Calculated properties

ZnSiN2 (space group I-42d) by WC (remark: without LO-TO splitting) -> ω_max(Γ) 890 cm-1
Hg2Cd2Se3Te (space group P-4m2, No. 115) by PET-OMat-S (machine-learned potential) (remark: without LO-TO splitting) -> ω_max(Γ) 166 cm-1
RbIBr2 (space group P63/mmc, No. 194) by rev-vdW-DF2 (remark: without LO-TO splitting) -> ω_max(Γ) 199 cm-1
PtGe2 (space group Pnnm, No. 58), under uniaxial strain of +1.2% in the [001] direction by DFT-PBEsol (remark: without LO-TO splitting) -> ω_max(Γ) 252 cm-1
Ag2ZnSnS4 (space group I-4, No. 82), at a pressure of 4 GPa by DFT-HSE06 (remark: without LO-TO splitting) -> ω_max(Γ) 371 cm-1
AgCu3 (space group Pmmm) by DFT-r2SCAN (remark: without LO-TO splitting) -> ω_max(Γ) 222 cm-1
CrIr5 (space group Cmmm, No. 65) by DFT-r2SCAN (remark: without LO-TO splitting) -> ω_max(Γ) 254 cm-1
Sr2Ir2InSi (space group P4mm, No. 99) by DFT-PBEsol (remark: without LO-TO splitting) -> ω_max(Γ) 349 cm-1
Hg4SSeTe2 (space group R3m) by Stillinger-Weber (force field) (remark: without LO-TO splitting) -> ω_max(Γ) 324 cm-1
MgTiTeO6 (space group P312, No. 149) by DFT-PBEsol (remark: without LO-TO splitting) -> ω_max(Γ) 659 cm-1
LiZn2AlO4 (space group I-42m, No. 121) by DFT-PBEsol (remark: without LO-TO splitting) -> ω_max(Γ) 693 cm-1
CsSrCO3F (space group P-6m2, No. 187) by r2SCAN+D4 (remark: without LO-TO splitting) -> ω_max(Γ) 1448 cm-1
LiRuIn2 (space group Fm-3m, No. 225) by DFT-HSE06 (remark: without LO-TO splitting) -> ω_max(Γ) 350 cm-1
Mg4ZnSe5 (space group R3m), -1.5% uniaxial strain along [1-100] by DFT-PBEsol (remark: without LO-TO splitting) -> ω_max(Γ) 331 cm-1
CN (space group Pnnm, No. 58), under biaxial strain of -4.5% in the (010) plane, other dimensions fixed by DFT-PBEsol (remark: without LO-TO splitting) -> ω_max(Γ) 1490 cm-1; vs measured: unstrained CN (Pbca): highest zone-centre phonon = 2340 cm⁻¹ (20 K, Raman spectroscopy)
Ta2Sn2S7Se (space group P3m1), -0.75% uniaxial strain along [11-20] by r2SCAN+D3(BJ) (remark: without LO-TO splitting) -> ω_max(Γ) 389 cm-1
InGa2As3 (space group C2221, No. 20) by DFT-PBEsol (remark: without LO-TO splitting) -> ω_max(Γ) 258 cm-1
MgLa3O (space group Pm-3m, No. 221) by vdW-DF2 (remark: without LO-TO splitting) -> ω_max(Γ) 295 cm-1
YZnSbO (space group R-3m, No. 166) by MACE-MPA-0 (machine-learned potential) (remark: without LO-TO splitting) -> ω_max(Γ) 348 cm-1
PbCl2 (space group P21/m, No. 11), biaxially strained by +1.5% in the (100) plane by SevenNet-l3i5 (machine-learned potential) (remark: without LO-TO splitting) -> ω_max(Γ) 178 cm-1
TiMoS3Se (space group P3m1, No. 156) by GFN1-xTB (tight binding) (remark: doubtful: it relaxed to a cell whose proportions differ from the given one's by over 8%; without LO-TO splitting) -> ω_max(Γ) 360 cm-1
K2CoF2Br2 (space group C2/m) by DFT-PBEsol (remark: without LO-TO splitting) -> ω_max(Γ) 456 cm-1
Na2InGaH4 (space group Amm2, No. 38), +2.4% axial strain along [001] at fixed cross-section by DFT-r2SCAN (remark: without LO-TO splitting) -> ω_max(Γ) 1659 cm-1
PdNi2In (space group P4/mmm) by DFT-HSE06 (remark: doubtful: it relaxed to a cell whose proportions differ from the given one's by over 8%; without LO-TO splitting) -> ω_max(Γ) 213 cm-1
Pb3Sn2S3Se2 (space group R3m, No. 160) by PET-MAD-S 1.6 (machine-learned potential) (remark: without LO-TO splitting) -> ω_max(Γ) 242 cm-1
V3Co4Zn (space group R-3m), on the lattice of Ti3Co4Zn by MACE-MPA-0 (machine-learned potential) (remark: without LO-TO splitting) -> ω_max(Γ) 208 cm-1
La3P2Se (space group Immm, No. 71) by DFT-HSE06 (remark: without LO-TO splitting) -> ω_max(Γ) 263 cm-1
InSiTe2S (space group C2, No. 5) by rVV10 (remark: without LO-TO splitting) -> ω_max(Γ) 496 cm-1
Y3Si2N3O4 (space group I-4m2, No. 119) by MACE-MPA-0 (machine-learned potential) (remark: without LO-TO splitting) -> ω_max(Γ) 953 cm-1
MgLu2O4 (space group Cmce, No. 64) by SevenNet-0 (machine-learned potential) (remark: without LO-TO splitting) -> ω_max(Γ) 649 cm-1
SrCuPtSn2 (space group I-4m2) by DFT-HSE06 (remark: without LO-TO splitting) -> ω_max(Γ) 179 cm-1
Ag2In2SeS3 (space group C2, No. 5) by DFT-HSE06 (remark: without LO-TO splitting) -> ω_max(Γ) 323 cm-1